With HSE06, we obtain for the (10$\bar{1}$0) face of SrMg$_{2}$FeH$_{8}$ in P$\bar{3}$m1 (11.7-Å-thick slab) (remark: doubtful) a calculated band gap of 3.80 eV.

With r²SCAN+rVV10, we obtain for InAlO$_{3}$ in P6$_{3}$/mmc a calculated band gap of 3.04 eV.

With HSE06@PBE, we obtain for MgZnHf$_{2}$O$_{6}$ in R3 a calculated band gap of 6.08 eV.

Calculations on Al$_{2}$PSb in C2 with PBE0@PBE yield a calculated band gap of 1.82 eV.

With HSE06@PBE, we obtain for the (11$\bar{2}$0) face of Zn$_{2}$SeTe in R3m (6.3-Å-thick slab) a calculated band gap of 2.54 eV. When bulk ZnSe0.5Te0.5 (alloy, F-43m) is measured, the band gap is 2.12 eV.

Calculations on a thin (11$\bar{2}$0)-oriented layer of Li$_{3}$InGa (approximately 9 Å thick, with Al on the outermost In sites) with PBE yield a calculated band gap of 0.00 eV.

With PBE, we obtain for the (10$\bar{1}$0) face of NiAs-type nickel bismuthide (10.7-Å-thick slab) a calculated band gap of 0.00 eV. Measurements on bulk NiBi (B8_1, P63/mmc) find a band gap of 0 eV (a metal, no gap).

Calculations on Mg$_{3}$ZnSe$_{4}$ in Cmmm with optB88-vdW yield a calculated band gap of 0.37 eV.

With HSE06@PBE, we obtain for lithium metagermanate in Cmc2$_{1}$ a calculated band gap of 5.57 eV. Experiment gives it an optical gap of 6.0 eV.

Calculations on a (001) film of Fe4Ni (about 7 Å thick, with W for the outermost Fe) with PBE yield a calculated band gap of 0.00 eV.

With PBE+D4, we obtain for the (001) surface of rock-salt LaSe in Fm-3m (15.3 Å film) a calculated band gap of 0.00 eV. Experiment gives bulk LaSe (NaCl type, Fm-3m) a band gap of 0 eV (a metal, no gap).

With PBEsol, we obtain for the (010) face of AgGaSeTe in Cm (5.9-Å-thick slab) a calculated band gap of 0.00 eV.

With PBE0@PBE, we obtain for monoclinic ordered Mg0.5Zn0.5S0.25Se0.25Te0.5 in Pm, no. 6 a calculated band gap of 2.78 eV.

Calculations on Ga2TeSe in P3m1 with LDA yield a calculated band gap of 0.18 eV. Measurements on GaTe0.5Se0.5 (alloy, monoclinic, C2/m) find a band gap of 1.8 eV (nanostructure, photoluminescence).

Calculations on the (001) face of rutile magnesium difluoride in P4$_{2}$/mnm (6.2-Å-thick slab) with revTPSS yield a calculated band gap of 6.50 eV. In experiments on bulk MgF2 (P42/mnm), the band gap is 12.0 eV.

Calculations on Li$_{2}$AgAl in F$\bar{4}$3m with PBEsol yield a calculated band gap of 0.00 eV.